DFT results

| Formula | Space group | System | experiment | Theory | Remark | Result |
|---|---|---|---|---|---|---|
| Al2PtIrMg4 | #187 | - | - | r2SCAN | - | DOS within ~0.4 eV of EF 0.440 states/eV per atom |
| GaTi7N2 | #225 | point defect O_N, 1 in every 8 substituted | - | HSE12 | doubtful: the average over energy may be far from the value at the Fermi level itself, and can even change the other way | DOS within ~0.4 eV of EF 0.598 states/eV per atom |
| Zn8Cr | #139 | - | - | optB86b-vdW | - | DOS within ~0.4 eV of EF 0.342 states/eV per atom; spin polarisation near the Fermi level 1.86 %; maximum local spin moment 3.051 μ_B |
| ZnCu11Y | #2 | - | - | r2SCAN+SOC | - | DOS within ~0.4 eV of EF 0.355 states/eV per atom |
| Ru7Lu4Ge6 | #229 | point defect V_Ru⁰ (4-fold site), cell size N_atoms = 34 | - | HSE06 | - | DOS within ~0.4 eV of EF 0.494 states/eV per atom |
| BiIn | #129 | point defect Re_In, 1 in every 16 substituted | - | vdW-DF3-opt2 | - | DOS within ~0.4 eV of EF 0.437 states/eV per atom |
| AuCuIn4 | P4/mmm | - | - | HSE06 | - | DOS within ~0.4 eV of EF 0.315 states/eV per atom |
| ordered Hf0.5Zr1.5S3 | #12 | point defect C_S (site 2 of 2), 1 in every 18 substituted | - | PBEsol | doubtful: the cells may differ in a second way, such as a distortion that only some of them made, so their differences needn't come from the stated change | DOS within ~0.4 eV of EF 0.361 states/eV per atom |
| ZnPd4Ti2Mg | #166 | point defect V_Mg⁰, cell size N_atoms = 32 | - | r2SCAN+SOC | - | DOS within ~0.4 eV of EF 0.804 states/eV per atom |
| In7Y | #225 | point defect Tl_In (next to 10 In and 2 Y), 1 in every 28 substituted | - | HSE06 | - | DOS within ~0.4 eV of EF 0.426 states/eV per atom |
| Co3Fe2 | #139 | - | - | PBEsol | - | DOS within ~0.4 eV of EF 0.841 states/eV per atom; spin polarisation near the Fermi level -58.63 %; maximum local spin moment 2.701 μ_B |
| η2-CuAl | #12 | point defect Ga_Cu (site 2 of 3), 20% Ga doping | - | OFR2 | - | DOS within ~0.4 eV of EF 0.283 states/eV per atom |
| SnAg3La4 | #139 | point defect In_Sn, 1 in every 4 substituted | - | r2SCAN | - | DOS within ~0.4 eV of EF 0.980 states/eV per atom |
| Cu2AgPd3 | #164 | point defect V_Ag⁰, cell size N_atoms = 54 | - | PBEsol | - | DOS within ~0.4 eV of EF 0.577 states/eV per atom |
| L12 AlNi3 | - | - | ordered moment = 0.075 μB (cubic Cu3Au type (L1_2), for Ni, magnetisation) | r2SCAN | - | DOS within ~0.4 eV of EF 0.620 states/eV per atom; spin polarisation near the Fermi level -50.51 %; maximum local spin moment 0.325 μ_B |
| ScCoP | P31m | neutral P vacancy (next to 6 Co and 3 Sc), 27-atom cell | - | r2SCAN | - | DOS within ~0.4 eV of EF 0.257 states/eV per atom; spin polarisation near the Fermi level -12.89 %; net μ_spin per cell 8.375 μ_B; maximum local spin moment 1.329 μ_B |
| alpha-Ta2C | - | - | - | r2SCAN+rVV10 | - | DOS within ~0.4 eV of EF 0.231 states/eV per atom |
| La2PTe | #166 | point defect H_i⁰, cell size N_atoms = 28 | - | HSE06 | - | DOS within ~0.4 eV of EF 0.307 states/eV per atom |
| Pd3La2MgAs4 | #115 | point defect V_La⁰, cell size N_atoms = 40 | - | HSE06 | - | DOS within ~0.4 eV of EF 0.297 states/eV per atom |
| AlTaTiC | #187 | point defect B_C, 1 in every 8 substituted | - | HISS | - | DOS within ~0.4 eV of EF 0.224 states/eV per atom |
| In3RhMg2 | #51 | point defect V_In⁰ (8-fold site), cell size N_atoms = 24 | - | PBEsol | - | DOS within ~0.4 eV of EF 0.426 states/eV per atom |
| Pt9Pd2Au | P4/mmm | neutral Pd-on-Pt antisite (site 2 of 4), 24-atom cell | - | PBEsol | - | DOS within ~0.4 eV of EF 1.478 states/eV per atom |
| Y2Zn2In | P4/mbm | neutral Zn-on-In antisite, 30-atom cell | - | HSE06 | - | DOS within ~0.4 eV of EF 0.558 states/eV per atom |
| GaTa3C2 | #194 | point defect V_C⁰, cell size N_atoms = 48 | - | HSE06 | - | DOS within ~0.4 eV of EF 0.213 states/eV per atom |